DFT results

SrRu2O6 [P6_3/mcm] / SCAN / cell volume per atom: 14 Å³/atom
Sr2MnWO6 [P21/c], +0.8% biaxial strain in the (100) plane / hybrid DFT (HSE06) (remark: not the ground state) / cell volume per atom: 13 Å³/atom [observed: unstrained Sr2MnWO6 (P21/c): volume = 12.92 Å³/atom (diffraction)]
HfZr2PdNi3Sb4 [Pm], -0.8% isotropic strain within the (001) plane / PET-OMat-S (machine-learned potential) / cell volume per atom: 19 Å³/atom
β-Zn2V2O7 [C2/m], -1.5% isotropic strain within the (001) plane / DFT (PBEsol) (remark: doubtful: it relaxed to a cell whose proportions differ from the given one's by over 8%) / cell volume per atom: 12 Å³/atom [observed: unstrained Zn2V2O7 (C2/m): volume = 12.71 Å³/atom (diffraction)]
Ba3La6CoNi2 [P-31m] / hybrid DFT (HSE06) / cell volume per atom: 39 Å³/atom
NaLaNiCuAs2 [P-6m2] / PET-OMat-S (machine-learned potential) / cell volume per atom: 21 Å³/atom
RbMgSb [P4/nmm] / rSCAN / cell volume per atom: 34 Å³/atom
Li2CdSiSe4 [I-42m] / DFT (PBEsol) / cell volume per atom: 23 Å³/atom
Sc6GeC [P2/m] / MACE-MPA-0 (machine-learned potential) / cell volume per atom: 22 Å³/atom
Zr2PdPtGe2 [Pmc2_1] / DFT (PBEsol) / cell volume per atom: 17 Å³/atom
ordered Ta0.3Nb0.7 [C2/m], -0.5% isotropic strain within the (010) plane / DFT (PBEsol) / cell volume per atom: 17 Å³/atom
alpha-AgAlO2, ε_[11-20] = -1.5%, uniaxial / DFT (PBEsol) / cell volume per atom: 11 Å³/atom [observed: unstrained AgAlO2 (P63/mmc): volume = 11.09 Å³/atom (diffraction)]
WCo3Si5 [I-4m2], -0.8% isotropic strain within the (001) plane / hybrid DFT (HSE06) / cell volume per atom: 13 Å³/atom
Pb2CrWO6 [Fm-3m] / DFT (r2SCAN) / cell volume per atom: 12 Å³/atom
Pb4SnSe2Te3 [R3m] / DFT (r2SCAN) / cell volume per atom: 32 Å³/atom
Sn4Pb [P-3m1] / PBEsol+D3 / cell volume per atom: 26 Å³/atom